Computed values

tetragonal AuInTe2 (P-4m2, tetragonal) by r²SCAN -> net magnetic moment 0.00 μB per atom
tetragonal GeMn2O6 (P4_2/mnm, tetragonal) by r²SCAN -> net magnetic moment 0.00 μB per atom
tetragonal Ba9F2Hf6O23Sc2 (I-4m2, tetragonal) by HSE -> calculated least direct gap 5.27 eV
Li3VO4 (Pmn21) by HSE -> calculated least direct gap 5.81 eV [measured: optical gap 3.87 eV (single crystal, UV-visible transmission edge)]
patronite S4V by r²SCAN+rVV10 -> bulk modulus 22 GPa
tetragonal Ge4Hg10Te20Ti (I-4, tetragonal) by HSE -> calculated band gap 1.10 eV
HgBeS2 (I-42d) by r²SCAN+rVV10 -> density 5.99 g/cm³, energy above competing phases 41 meV/atom, cohesive energy 3.39 eV/atom
rhombohedral AsNaS2 (R-3, rhombohedral) by HSE -> formation energy -0.64 eV per atom
cubic La3SbTe3 (P2_13, cubic) by GGA-PBEsol -> shear modulus 35 GPa, Young's modulus 87 GPa
monoclinic As16Bi31S32Sc (Pm, monoclinic), spin-unpolarized by r²SCAN+rVV10 -> volume 25.6 Å³ per atom
triclinic F6Ni4O (P-1, triclinic) by r²SCAN+U -> density 4.97 g/cm³
triclinic Nb8O24Sn3Sr (P1, triclinic) by HSE -> calculated band gap 2.78 eV
monoclinic F6SiSn (C2/c, monoclinic) by r²SCAN+rVV10 -> formation energy -3.09 eV per atom
Mg2HfTiPd4Cd2 (C2/m) by r²SCAN -> calculated band gap 0.00 eV
tetragonal HfNb2O6 (P4_2/mnm, tetragonal) by r²SCAN -> formation energy -3.07 eV per atom
Ti2TaN3 (C2/m), (10-1) surface by r²SCAN -> work function 2.85 eV
hexagonal Ru3Sc5(10-10) slab (P6_3/mcm, hexagonal) by r²SCAN (remark: on the Sc side of (10−10), C next to Sc, H to Ru and Sc) -> barrier to splitting gaseous CH4 in r2SCAN 0.56 eV, barrier to splitting adsorbed CH4 in r2SCAN 0.69 eV, transition-state energy for splitting CH4 in r2SCAN 0.56 eV, energy of CH4's fragments side by side in r2SCAN -0.64 eV
ScRhSi (Pnma) by r²SCAN -> volume 15.9 Å³ per atom
rhombohedral AsLaMgO6Sr (R3, rhombohedral), neutral oxygen vacancy defect (Vac(O)), under oxygen-rich conditions by r²SCAN -> formation energy 4.66 eV
rhombohedral CdIn15O24 (R-3, rhombohedral) by r²SCAN (remark: the magnetic order is undecided) -> largest atomic moment 0.15 μB, magnetisation 0.02 T, size of the spin polarisation at Fermi level 99 %, lead of parallel spins over the best other order 1.9 meV per magnetic atom
tetragonal BaCaCs4H8(001) slab (P4/nmm, tetragonal) by r²SCAN -> surface energy 0.11 J/m²
triclinic B7BiO12 (P1, triclinic) by r²SCAN -> net magnetic moment 0.00 μB per atom
hexagonal Co3Ru(0001) slab (P-6m2, hexagonal) by RPBE -> adsorption energy of H by RPBE -0.43 eV, adsorption energy of CO by RPBE -1.59 eV, adsorption energy of H less that of CO by RPBE 1.17 eV
monoclinic Br2H4O4Pb12S15Sr6 (C2/m, monoclinic) by vdW-DF3-opt2 -> exfoliation energy 22.2 meV/Å², depth of a free layer's highest filled level below the vacuum's 3.78 eV, net moment of a free layer 0 μB per nm², calculated excess of a free layer's band gap over the crystal's 0.04 eV, step in the vacuum level across a free layer 0.00 eV
B19 WIr (Pmma) by r²SCAN -> formation energy -0.30 eV per atom
tetragonal EuLa2O2 (I4/mmm, tetragonal) by r²SCAN -> largest atomic moment 7.44 μB, magnetisation 0.00 T, size of the spin polarisation at Fermi level 0.00 %, lead of parallel spins over the best other order -8.3 meV per magnetic atom
triclinic Al8In10P20SiZn (P1, triclinic) by the study of doping limits (r²SCAN+rVV10, against HSE06's band edges) -> n-type doping limit below the conduction-band bottom 0.84 eV, p-type doping limit above the valence-band top 0.89 eV, lower doping limit 0.84 eV
GaNaO6Si2 clinopyroxene by r²SCAN -> net magnetic moment 0.00 μB per atom
orthorhombic CsPd4S2 (Cmmm, orthorhombic) by r²SCAN -> net magnetic moment 0.00 μB per atom
triclinic F2Mg3N2O2Se6Y6(1-22) slab (P-1, triclinic) by r²SCAN -> adsorption energy of whole H2 in r2SCAN -0.17 eV
Co2VSn (Fm-3m) by r²SCAN -> volume 13.3 Å³ per atom [measured: volume 13.37 Å³/atom (diffraction)]
orthorhombic CoMn8NiPt6 (Fmm2, orthorhombic) by r²SCAN, by a search for non-collinear orders -> net moment with spins free to turn 0.00 μB per formula unit